Simulation summary

Task: estimate the PET-OMat-S (machine-learned potential) result for Ta<sub>2</sub>CoNiSi<sub>2</sub> in R3m.
Answer: bulk modulus B 195 GPa

Task: estimate the LDA result for Cd8Se3Te5 in Pm (Pm order with 54% unlike pairs).
Answer: E<sub>form</sub> -0.41 eV atom⁻¹

Q: What does PBE give for Na<sub>2</sub>CoGaO<sub>4</sub> in P-3m1?
A: The CBM effective mass is 1.86 m_e.

Q: What does PET-OMat-S (machine-learned potential) give for Cd<sub>7</sub>ZnS<sub>4</sub>Te<sub>4</sub> in R3m?
A: The E<sub>form</sub> is -0.50 eV atom⁻¹.

Task: estimate the PBE result for ZrCr3N4 in Cmmm (at 6 GPa).
Answer: cell volume per atom 9.6 A^3/atom

Task: estimate the LDA result for PbMg<sub>4</sub>S<sub>5</sub> in I4/mmm.
Answer: E<sub>form</sub> -1.26 eV atom⁻¹

Task: estimate the PBE result for GaAlBAs<sub>3</sub> in P3m1 (biaxial ε<sub>∥</sub> = -0.8%, (0001) plane) (remark: doubtful: the gap is so narrow that the bands may be inverted).
Answer: CBM effective mass 0.08 m_e

Task: estimate the PET-MAD-S 1.6 (machine-learned potential) result for PbGe<sub>5</sub> in P2<sub>1</sub>.
Answer: cell volume per atom 23.4 A^3/atom

Task: estimate the PBEsol result for Ca<sub>2</sub>TiSnO<sub>6</sub> in Fm-3m.
Answer: E<sub>form</sub> -2.70 eV atom⁻¹

Q: What does r²SCAN give for a nanosheet of ordered GaTe₀.₂₅Se₀.₂₅S₀.₅ (+2% in-plane biaxial strain)?
A: The mean nearest-neighbor separation is 2.448 Å, the thickness between the outermost atoms is 4.776 Å, the d<sub>min</sub>(Ga–first shell) is 2.408 Å and the distance from gallium to the furthest atom in its first coordination sphere is 2.637 Å.

Q: What does PBE give for Sc3Y2AlN6 in P3m1?
A: The theoretical density is 4.042 g cm⁻³, the mean nearest-neighbor separation is 2.112 Å, the length of lattice vector a is 3.778 Å, the lattice constant c is 14.08 Å and the average nearest-neighbor distance at the 4-coordinate Y site is 2.241 Å.

Task: estimate the r²SCAN result for fcc In.
Answer: cell volume per atom 26.3 A^3/atom
Experimentally, In (I4/mmm) has a volume of 26.02 Å³/atom (diffraction).

Q: What does SevenNet-0 (machine-learned potential) give for BaPdAgIn<sub>2</sub> in I4mm?
A: The lowest ω<sub>opt</sub>(Γ) (< 0 if imaginary) is 44.92 1/cm.

Task: estimate the PBEsol result for ZnSe in Fm-3m.
Answer: elastic modulus C<sub>44</sub> 35.88 GPa

Task: estimate the PBE+D3(BJ) result for NbReS4 in P-6m2.
Answer: E<sub>form</sub> -0.80 eV atom⁻¹

Q: What does HSE06 give for Sc2AlGa3N6 in P2/m?
A: The calculated energy gap is 1.80 eV.